compound & space group & system & functional & remark & result & lab value \\
\hline
rhombohedral KAuICl & R3m & - & optPBE-vdW & doubtful: it relaxed to a cell whose proportions differ from the given one's by over 8% & mean atomic volume 44.4 Å³/atom & - \\
TiNbNi & Ima2 & - & DFT-r2SCAN & - & density of states within about 0.2 eV of the Fermi energy 1.023 states/eV per atom; Drude ħω_p (rms average over x, y and z) 3.171 eV; orientationally averaged ρλ figure of merit 12.51 10⁻¹⁶ Ω m² & - \\
orthorhombic lanthanum lutetium sulfide (LaLuS$_{3}$) & Pnma & - & MACE-MPA-0 (machine-learned potential) & without LO-TO splitting & top zone-centre optical mode 345 cm-1 & - \\
tetragonal magnesium indium tin arsenide (MgIn$_{2}$SnAs$_{4}$) & I-42m & - & PBEsol+D3(BJ) & - & theoretical lowest direct bandgap 0.292 eV & - \\
alpha-zinc pyrovanadate & C2/c & uniaxial strain ε = -1.5% along [001] & r2SCAN0 & - & theoretical band gap 5.26 eV & - \\
trigonal thallium magnesium indium chloride (TlMgInCl$_{6}$) & P312 & - & vdW-DF2 & - & mean atomic volume 30.4 Å³/atom & - \\
rhombohedral Ga$_{7}$P$_{5}$As$_{2}$ & R3m & - & DFT-PBEsol & - & v$_{t}$ (polycrystal) 3.327 km/s; Debye temperature from elastic constants 399.4 K & - \\
Rb2NiBr5 & I4mm & - & MS1 & - & maximum spin magnetic moment on a single atom 0.952 Bohr magnetons & - \\
hexagonal chromium monosulfide & P6$_{3}$/mmc & lattice parameters set to CrSe values & DFT-r2SCAN & - & density of states within about 0.2 eV of the Fermi energy 0.440 states/eV per atom; ⟨v$_{F}$⟩ 2.819 10⁵ m/s; DOS spin polarization near E$_{F}$ 100 %; maximum spin magnetic moment on a single atom 3.869 Bohr magnetons & unstrained CrS (C2/c): ordered moment = 3.4 μB (for Cr, 77 K) \\
monoclinic ordered Cs$_{1.5}$Rb$_{0.5}$LiP & Pm & - & DFT (LDA) & - & mean atomic volume 31.3 Å³/atom & - \\
orthorhombic magnesium nickel oxide (MgNiO$_{2}$) & Pmmm & uniaxial strain ε = -1.5% along [001] & rigid-ion Morse (force field) & - & mean atomic volume 9.3 Å³/atom & - \\
χ-WCo$_{3}$ & - & (10-10)-plane biaxial strain: -3% & DFT-PBEsol & - & wavenumber of the lowest-lying optical phonon at the Brillouin zone centre (negative if imaginary) 103.8 cm-1 & - \\
CdHg2Zn2Se5 & I-4m2 & - & DFT-PBEsol & - & wavenumber of the lowest-lying optical phonon at the Brillouin zone centre (negative if imaginary) 22.31 cm-1; Tr(κ$_{L}$)/3 at 300 K 1.558 W/(m K); κ$_{L}$ perpendicular to c at 300 K 1.820 W/(m K); isotropic average of the lattice thermal conductivity tensor at 300 K in the absence of isotopic disorder 1.575 W/(m K) & - \\
tetragonal mercuric sulfide & P4$_{2}$/mnm & - & r2SCAN+D3(BJ)-ATM & - & ΔH$_{f}$ -0.23 eV atom⁻¹ & HgS (phase not stated): formation enthalpy = -58.2 kJ/mol, or -0.302 eV/atom (298 K) \\
tetragonal lanthanum cobalt nickel phosphide (LaCoNiP$_{2}$) & I-4m2 & (001)-plane biaxial strain: -1% & DFT-PBEsol & - & magnetic moment per atom 0.21 μB/atom & - \\
ScCo2Sn & Fm-3m & - & PET-OMat-S (machine-learned potential) & - & mean atomic volume 15.0 Å³/atom & volume = 14.81 Å³/atom (diffraction) \\
rhombohedral cadmium lead telluride (CdPbTe$_{2}$) & R3m & - & BEEF-vdW & - & ΔH$_{f}$ -0.34 eV atom⁻¹ & - \\
trigonal CdClI & P3m1 & - & DFT-HSE06 & - & theoretical lowest direct bandgap 3.051 eV & - \\
monoclinic calcium niobium oxide (Ca$_{5}$NbO$_{6}$) & C2/m & - & DFT-r2SCAN & - & ρ 4.137 g/cm^3; avg. NN distance r$_{NN}$ 2.300 angstrom; lattice parameter along the a axis 5.766 angstrom; cell length b 9.978 angstrom; lattice parameter c 5.765 angstrom; lattice parameter β (conventional cell) 109.5 degrees & - \\
tetragonal ordered Ba$_{0.8}$Ca$_{0.2}$Te & I4/mmm & (110)-plane biaxial strain: +0.8% & PET-OMat-S (machine-learned potential) & - & strain energy 1.215 meV atom⁻¹; average of the two in-plane principal stresses (tension taken as positive) 0.563 GPa & - \\
tetragonal beryllium cadmium selenide (BeCd$_{4}$Se$_{5}$) & I-4 & - & MACE-MPA-0 (machine-learned potential) & - & shear modulus (VRH average) 16.88 GPa; Hill Young's modulus E$_{H}$ 45.07 GPa; elastic modulus C$_{11}$ 63.31 GPa; elastic modulus C$_{12}$ 33.10 GPa; elastic modulus C$_{13}$ 38.75 GPa; elastic modulus C$_{33}$ 60.80 GPa & - \\
monoclinic Ag-In-Sn compound Ag$_{10}$InSn & C2/m & - & HISS & - & density of states within about 0.4 eV of the Fermi energy 0.216 states/eV per atom & - \\
BaGa3Si & I4mm & - & DFT-r2SCAN & - & mean atomic volume 21.9 Å³/atom & - \\
monoclinic Cu-Sn compound CuSn & P2$_{1}$/m & - & DFT-PBEsol & - & mean atomic volume 17.8 Å³/atom & CuSn (P63/mmc): volume = 19.33 Å³/atom (diffraction) \\
monoclinic ordered Sc$_{0.5}$In$_{0.5}$WN$_{3}$ & Pm & (100)-plane biaxial strain: -2% & SevenNet-0 (machine-learned potential) & - & wavenumber of the lowest-lying optical phonon at the Brillouin zone centre (negative if imaginary) 43.74 cm-1 & - \\
tetragonal magnesium zinc nitride (Mg$_{2}$ZnN$_{2}$) & I4/mmm & at 16 gigapascals & LDA (VWN) & doubtful: the gap is so narrow that the bands may be crossed or inverted & theoretical band gap 0.06 eV & - \\
hexagonal calcium rhodium tin germanide (CaRh$_{3}$SnGe) & P-6m2 & - & DFT-HSE06 & - & elastic modulus C$_{44}$ 77.54 GPa; VRH Poisson's ratio 0.293; v$_{L}$ (polycrystal) 5.237 km/s; v$_{t}$ (polycrystal) 2.836 km/s; Debye temperature from elastic constants 356.9 K & - \\
monoclinic ordered AsSeBr$_{0.75}$Cl$_{0.25}$ & Cm & - & rVV10 & - & wavenumber of the lowest-lying optical phonon at the Brillouin zone centre (negative if imaginary) 24.56 cm-1 & - \\
rhombohedral potassium hexafluoroosmate(V) & R-3 & - & DFT-PBEsol & - & ΔH$_{f}$ -2.16 eV atom⁻¹ & - \\
tetragonal copper gallium bromide (CuGaBr$_{4}$) & I-4 & lattice parameters set to CuAlBr$_{4}$ values & DFT-HSE06 & - & theoretical lowest direct bandgap 3.410 eV & - \\
Ba2LaRuO6 & R-3 & -1% uniaxial strain along [11-20] & DFT-HSE06 & not the ground state & magnetic moment per atom 0.30 μB/atom & - \\
tetragonal niobium nickel silicide (NbNiSi) & P4/nmm & - & DFT-HSE06 & - & theoretical band gap 0.00 eV & - \\